DFT results

CdSnZnO3 in P21/m, #11, Ga replacing Zn, 1 of 4 replaced / rVV10 / substitution energy -0.54 eV
NbS2F2 in P-1, #2, free-standing 2D crystal, 2-layer / HSE06+D3 / average nearest-neighbor distance 2.065 Å / height difference Δz between the highest and lowest atoms 10.20 Å / mean interlayer d-spacing 6.164 Å
CaHgBr2 in R-3m, #166 / rev-vdW-DF2 / electron effective mass m* 0.31 m0
In2PAs in Pmn21, (110) surface, 8.2 Å film / optB86b-vdW (remark: doubtful: it includes the strain energy of another functional's geometry) / γ_surf 0.81 J/m2
SnGe12Si3 in P3m1, #156, As replacing Si (site 2 of 3), 1 of 9 replaced / r²SCAN / lattice parameter a 4.023 Å / c lattice constant 26.32 Å / mean dopant-site bond length (CN = 4) 2.531 Å / volumetric strain based on volume per atom 0.540 %
SnSi3 in P1, #1, neutral vacant Sn site (site 2 of 2), supercell of 32 atoms, under tin-rich conditions / r²SCAN+rVV10 / formation energy 3.49 eV
BeHgPb2S4 in P-42m, #111 / HSE / median of the optical transition energies 4.861 eV
Ir2RhCoAl4 in R-3m, #166, Ga replacing Al (next to 6 Al, 3 Co, 4 Ir and 1 Rh), 1 of 16 replaced / PBEsol+DMFT / highest long-lived on-site d-electron moment in the paramagnetic (PM) phase 0.331 Bohr magnetons / largest instantaneous d-shell magnetic moment 1.374 Bohr magnetons
(0001) Li2ZnSi surface in P63/mmc, #194, thickness t = 4.1 Å / r²SCAN / theoretical band gap 0.21 eV
SrMnF6 in R-3m, #166, Cl replacing F, 1 of 24 replaced / GGA-PBEsol / net magnetic moment of the simulation cell (spin only) 12 Bohr magnetons / maximum site-projected spin moment 2.477 Bohr magnetons
Cu2InAlS2Se2 in P1, Ti substituting for In, 1 in 4 / DD-RSH-CAM / theoretical largest spacing between adjacent energy levels near the Fermi level 2.204 eV / theoretical E_gap (HOMO-LUMO) 2.204 eV / net magnetic moment of the simulation cell (spin only) 1 Bohr magnetons / maximum site-projected spin moment 0.928 Bohr magnetons
CoCuAl2 in Fm-3m, #225, Li replacing Cu, 1 of 8 replaced / WC / density of states within about 0.4 eV of the Fermi energy 0.512 states/eV per atom
2H delafossite AgAlO2, W replacing Ag, 1 of 8 replaced / HSE / theoretical largest spacing between adjacent energy levels near the Fermi level 0.483 eV / theoretical E_gap (HOMO-LUMO) 0.000 eV [expt.: undoped AgAlO2 (Pna21): band gap = 2.83 eV]
ScHfAg, film, in (001) orientation,, ~12 Å thick ({001} of the parent tetragonal lattice) / SOGGA / theoretical band gap 0.00 eV
In3Ga3SSe5 in Cm, #8, free-standing 2D crystal, 2-layer / r²SCAN+rVV10 (remark: doubtful) / valence band maximum below the vacuum level 5.83 eV
Mn2VCo6Ge3 in Immm / SevenNet-0 (machine-learned potential) / formation energy -0.27 eV/atom
Ca2Mg3Au2Ga in Cm, (010) surface, 8.7 Å film / SOGGA / work function Φ 3.36 eV
Sr2Ni5PdSn in Cm, #8 / HSE / formation energy -0.08 eV/atom
NiGeO3 in R-3, (0001) surface, 9.1 Å film / N12 / net magnetization 0.40 μ_B/atom
(001) HfRhAs surface in Pnma, #62, thickness t = 11.3 Å / optB86b-vdW / theoretical band gap 0.00 eV
Al12CoNi2 in C2/m, #12 / r²SCAN-L (remark: doubtful: it includes the strain energy of another functional's geometry) / alloy formation enthalpy from the Cmmm parent compounds Al4Co and Al4Ni 49.44 meV/atom
Y4AuAl3 in P4/mmm, (110) surface, 12.6 Å film / r²SCAN / theoretical band gap 0.00 eV
CdZn5Se4Te2 in Cm, Ga substituting for Zn (site 5 of 5), 1 in 15 / r²SCAN / lattice parameter a 15.49 Å / unit-cell parameter b 4.181 Å / c lattice constant 9.944 Å / mean dopant-site bond length (CN = 4) 2.591 Å / volumetric strain based on volume per atom 1.040 %
(010) Nb4Ru5Co surface in C2/m, #12, thickness t = 8.4 Å / GGA-PBEsol / γ_surf 2.74 J/m2
Ag6ZnGa in P4/mmm, neutral H interstitial, 32-atom cell / SOGGA / density of states within about 0.4 eV of the Fermi energy 0.277 states/eV per atom
Mg5STeSe3 in Cm / r²SCAN / formation energy -1.41 eV/atom
CaTiGeO5 in C2/c, #15, vanadium replacing Ti, 1 of 4 replaced / r²SCAN / substitution energy 2.08 eV
Pb4S2SeTe in P-1, #2, neutral vacant Pb site (next to 3 S and 3 Se), 32-atom supercell, referenced to the pure elements / SevenNet-0 (machine-learned potential) / formation energy 1.24 eV
In3GaAl3N7 in Cm, Y substituting for In (site 1 of 3), 1 in 6 / HSE / theoretical largest spacing between adjacent energy levels near the Fermi level 2.282 eV / theoretical E_gap (HOMO-LUMO) 2.282 eV
ScZr8 in I4/mmm, #139 / HSE / theoretical band gap 0.00 eV
CdHgZn2Se4 in Pm, #6 / GAM (remark: doubtful: the gap is so narrow that the bands may be inverted) / directional harmonic mean hole mass ⟨1/mh*⟩⁻¹ 0.088 m0
MnAl3 in P42/mnm / GGA-PBEsol / lowest zone-center optical phonon frequency (negative if imaginary) 76.41 cm-1